First-principles data

Ti2Ta2Cr2C3 in C2/m; MACE-MPA-0 (machine-learned potential); shear modulus (VRH average): 80.28 GPa; Young's modulus (Voigt–Reuss–Hill average): 210.9 GPa; isotropic Poisson ratio (VRH): 0.314; longitudinal acoustic velocity (polycrystalline average): 5.724 km s⁻¹; isotropic aggregate VS: 2.982 km s⁻¹; Debye temperature from elastic constants: 431.4 K
Mg3RuPd2InGe2 in Amm2; r²SCAN; Debye temperature from elastic constants: 304.6 K
TaFe4Hg in F-43m, lattice parameters set to TaFe4Zn values; r²SCAN; magnetic moment per atom: 1.23 μB per atom
Zr4Pd5In in P4/mmm, +2% [110] uniaxial strain; MACE-MPA-0 (machine-learned potential); elastic strain energy: 1.584 meV/atom; stress along the uniaxial loading direction (positive for tension): 1.362 GPa
Y2Ag in P-62m; PBEsol; density of states within about 0.2 eV of the Fermi energy: 0.805 states/eV per atom
BaRu2BiP in I4mm; PBEsol; minimum optical phonon frequency ω_min at the Γ point (imaginary modes negative): 80.58 cm^-1
C10H4Br2N4S4 in P21/c, at p = 2 GPa; r2SCAN+D3(BJ); mean atomic volume: 13.4 Å³ per atom; vs expt.: C10H4Br2N4S4 (P21/c) at ambient pressure: volume = 15.41 Å³/atom (296 K, diffraction)
K2AgAuSe2 in C2/m, on the lattice of K2AgAuS2; DSH; calculated energy gap: 3.32 eV
Cu2ScAlSe4 in I-42m; SevenNet-0 (machine-learned potential); shear modulus (VRH average): 14.57 GPa; Young's modulus (Voigt–Reuss–Hill average): 40.32 GPa; elastic modulus C11: 68.21 GPa; elastic modulus C12: 56.70 GPa; elastic modulus C13: 50.23 GPa; elastic modulus C33: 70.71 GPa
CuInSn in Fmm2; PBEsol; density of states within about 0.4 eV of the Fermi energy: 0.349 states/eV per atom; energy relative to the ordered P42/mmc structure: 2.276 meV/atom
SnH3Cl in Cmc21; HSE12; me*: 0.50 m₀
Cr3FeCo4 in Fmm2; PET-OMat-S (machine-learned potential); mean atomic volume: 10.6 Å³ per atom